Calculated properties

r2SCAN+D3(BJ) gives Th3Te3H3IBr2 (space group Cm) (on the lattice of Th3Se3H3IBr2) a calculated band gap E$_g$ of 2.17 eV.

HSE06 gives orthorhombic Y$_4$BiAsO$_4$ (space group Cmmm, orthorhombic) a calculated band gap E$_g$ of 0.00 eV.

HSE06 gives cubic WAgNi$_4$ (space group F$\bar{4}$3m, cubic) a calculated band gap E$_g$ of 0.00 eV.

rev-vdW-DF2 gives Mg2STe (space group P3m1) a calculated band gap E$_g$ of 1.43 eV.

r2SCANh predicts that rhombohedral RbAg$_2$RhF$_6$ (space group R$\bar{3}$, rhombohedral) (biaxially strained by +1.6% in the (11$\bar{2}$0) plane, cell otherwise fixed) has a calculated band gap E$_g$ of 3.23 eV.

HSEsol predicts that RuAl4 (space group P-6m2) has a calculated band gap E$_g$ of 0.00 eV.

HSE06 gives monoclinic SrMgO$_4$ (space group C2, monoclinic) a calculated band gap E$_g$ of 4.93 eV.

rev-vdW-DF2 predicts that monoclinic Hf$_2$ZrSnS$_8$ (space group C2/m, monoclinic) has a calculated band gap E$_g$ of 0.00 eV.

HSE06 gives AlIn3P4 (space group P-43m) (-1% uniaxial strain along [111]) a calculated band gap E$_g$ of 2.04 eV. Experimentally, AlIn3P4 (alloy, P63mc) has a band gap of 2.05 eV (nanostructure, 300 K, cathodoluminescence).

r2SCAN+rVV10 gives tetragonal Cd$_5$STe$_4$ (space group I$\bar{4}$, tetragonal) a calculated band gap E$_g$ of 1.17 eV.

HSE06 predicts that rhombohedral GeTiO$_3$ (space group R$\bar{3}$, rhombohedral) (remark: doubtful: it relaxed to a cell whose proportions differ from the given one's by over 8%) has a calculated band gap E$_g$ of 2.34 eV.

HSE06 predicts that scheelite-type ScVO4 (space group I41/a) (-1.5% biaxial strain in the (001) plane) has a calculated band gap E$_g$ of 4.17 eV. Experimentally, unstrained ScVO4 (I41/amd) has an optical gap of 3.49 eV (77 K, lowest band of the luminescence excitation spectrum).

LDA gives monoclinic SnBr$_2$ (space group C2/m, monoclinic) (at 2 GPa) a calculated band gap E$_g$ of 1.39 eV. Experiment gives SnBr2 (Pnma) at ambient pressure a band gap of 3.4 eV (powder, 300 K, diffuse reflectance).

DD-r2SCANH gives monoclinic CH$_4$ (space group C2/c, monoclinic) (at 8 GPa) a calculated band gap E$_g$ of 12.19 eV.

GW (G₀W₀@HSE06) gives cubic Ba$_2$ZrSnO$_6$ (space group Fm$\bar{3}$m, cubic) a calculated band gap E$_g$ of 6.67 eV. Experiment gives BaZr0.5Sn0.5O3 (alloy, Pm-3m) a band gap of 4.2 eV (UV-vis diffuse reflectance at room temperature).

r2SCAN gives tetragonal Hf$_3$CN$_2$ (space group I4/mmm, tetragonal) (lattice parameters set to Ti$_3$CN$_2$ values) a calculated band gap E$_g$ of 0.00 eV.

PBEsol predicts that tetragonal MgY$_2$Ag (space group P4mm, tetragonal) has a calculated band gap E$_g$ of 0.00 eV.

r2SCAN+D3(BJ) gives monoclinic Pt$_3$TeS$_5$ (space group Cm, monoclinic) (+3% strain along [010], no Poisson relaxation) a calculated band gap E$_g$ of 0.00 eV.

PBEsol gives cubic Sr$_4$Zr$_3$PbO$_{12}$ (space group Im$\bar{3}$m, cubic) a calculated band gap E$_g$ of 2.70 eV.

HSE06 predicts that Mg2YSi2 (space group I4/mmm) has a calculated band gap E$_g$ of 0.00 eV.

MS1 predicts that BaSnWO₆ (space group No. 149) (cell parameters taken from BaPtWO₆) has a calculated band gap E$_g$ of 2.86 eV.

PBEsol+D3(BJ) gives rhombohedral MgHgS$_2$ (space group R3m, rhombohedral) (lattice parameters set to MgCdS$_2$ values) a calculated band gap E$_g$ of 0.93 eV.

AM05 gives rhombohedral Sc$_2$InAlN$_4$ (space group R3m, rhombohedral) (under biaxial strain of +2.25% in the (0001) plane) a calculated band gap E$_g$ of 0.90 eV.

PBEsol gives orthorhombic Ca$_2$ScSe$_3$ (space group Immm, orthorhombic) a calculated band gap E$_g$ of 0.00 eV.

HSE06 gives Ba₂HFI₂ (space group P-4m2) a calculated band gap E$_g$ of 4.57 eV.

HSE06 gives cubic HfFe$_4$Pd (space group F$\bar{4}$3m, cubic) (+2.25% shear, axes [110] and [001]) a calculated band gap E$_g$ of 0.00 eV.

PBE0-1/3 gives CsYCdI6 (space group P312) a calculated band gap E$_g$ of 4.79 eV.

N12-SX gives monoclinic Zn$_5$HgO$_6$ (space group C2/m, monoclinic) a calculated band gap E$_g$ of 1.04 eV.

HSE06 predicts that tetragonal Al$_5$P$_3$As$_2$ (space group I$\bar{4}$m2, tetragonal) has a calculated band gap E$_g$ of 2.13 eV.

r2SCAN predicts that monoclinic MgHgZnCdTe$_4$ (space group Cm, monoclinic) (under biaxial strain of -3% in the (010) plane) has a calculated band gap E$_g$ of 1.00 eV.

HSE06 gives hexagonal La$_2$Ni$_2$I (space group P$\bar{6}$m2, hexagonal) a calculated band gap E$_g$ of 0.00 eV.

HSE06 predicts that tetragonal Ni$_2$ScGe$_2$ (space group I4/mmm, tetragonal) has a calculated band gap E$_g$ of 0.00 eV.